Simulation summary

We ran GGA-PBEsol on Re substituting for Mn in MnZnGa2 (space group P4/mmm) (1 in 8) and found that its density of states within about 0.4 eV of the Fermi energy is 0.394 states/eV per atom, its DOS spin polarization near EF is -3.85 %, its M_tot per cell is 2.178 μ_B and its maximum local spin moment is 3.017 μ_B.

We ran GGA-PBEsol on CrIr₂Zn (space group #123) and found that its density of states within about 0.4 eV of the Fermi energy is 0.723 states/eV per atom.

In the lab, Ca2SnO4 (Pbam) shows a volume of 13.02 Å³/atom (diffraction). When Ca₂SnO₄ (dicalcium stannate) (space group #139) is calculated with GGA-PBEsol, the mean atomic volume is 13.7 Å3/atom.

When AgCo₂(101̄0) surface (space group #164) (9.1 Å thick layer) is calculated with HSE (remark: doubtful: the cells may be in different spin or electronic states, so their differences needn't come from the stated change), the WF is 4.43 eV.

When O substituting for N (site 2 of 7) in Hf₂N₇Ti₃Zr₂ (space group #160) (dopant: O, 4.76%) is calculated with r²SCAN, the a is 3.132 angstrom, the cell length c is 53.72 angstrom, the mean dopant-site bond length (CN = 6) is 2.303 angstrom and the lattice volume change on a per-atom basis is 0.097 %.

When vanadium substituting for Cu in 3R beta-CCuNS (dopant: V, 25%) is calculated with r²SCAN, the a is 3.783 angstrom, the cell length c is 16.75 angstrom, the mean dopant–nearest-neighbour distance is 1.977 angstrom and the lattice volume change on a per-atom basis is 2.014 %.

When FeNiTi₄(100) surface (space group #65) (8.4 Å thick layer) is calculated with DFT-LDA, the density of states within about 0.2 eV of the Fermi energy is 1.114 states/eV per atom.

We ran GGA-PBEsol on Ta substituting for Cu in chalcopyrite CGSe (sublattice concentration 1/8) (remark: doubtful: the moment doesn't fit the electron count, so bands are partly filled on this k-mesh) and found that its M_tot per cell is 0.663 μ_B and its maximum local spin moment is 0.231 μ_B.

When Ge substituting for Al (next to 3 Ag, 5 Al and 5 Cu) in AgAl₅Cu₂ (space group #8) (sublattice concentration 1/15) is calculated with rVV10, the density of states within about 0.4 eV of the Fermi energy is 0.298 states/eV per atom.

When Co₄Ge₄ScSn₂ (space group #121) is calculated with PET-OMat-S (machine-learned potential), the arithmetic mean of the Voigt and Reuss shear moduli is 54.78 GPa, the isotropic Young's modulus in the Voigt–Reuss–Hill (VRH) scheme is 143.0 GPa, the elastic modulus C11 is 228.2 GPa, the elastic modulus C12 is 49.73 GPa, the elastic modulus C13 is 83.90 GPa and the elastic modulus C33 is 207.5 GPa.

When SSe₄Sn₂TeZr (space group #8) is calculated with HSE06+D3(BJ), the calculated E_gap is 0.00 eV.

When CdGa₄P₄Se (space group #8) is calculated with GGA-PBEsol, the mean atomic volume is 21.4 Å3/atom.

We ran r²SCAN+SOC on a neutral Nb-on-Ti antisite (site 2 of 3) in NbTi5C6 (space group P2/m) (24-atom cell, from the pure elements) and found that its formation energy is 0.58 eV.

When Co₃Ir₅Ru₄ (space group #5) is calculated with GGA-PBEsol, the density of states within about 0.4 eV of the Fermi energy is 1.095 states/eV per atom, the DOS spin polarization near EF is -3.30 %, the maximum local spin moment is 0.486 μ_B and the formation energy referenced to the Immm phases of RuCo₂ and RuIr₂ is -2.263 meV/atom.

We ran HSE on Bi₃S₆Sc(001) surface (space group #11) (11.0 Å thick layer) and found that its calculated E_gap is 1.55 eV.

We ran GGA-PBEsol on Be substituting for Ni in Cu3Au-type Ni₃Pt (sublattice concentration 1/24) and found that its density of states within about 0.4 eV of the Fermi energy is 1.466 states/eV per atom, its DOS spin polarization near EF is -46.87 %, its M_tot per cell is 17.18 μ_B and its maximum local spin moment is 0.713 μ_B.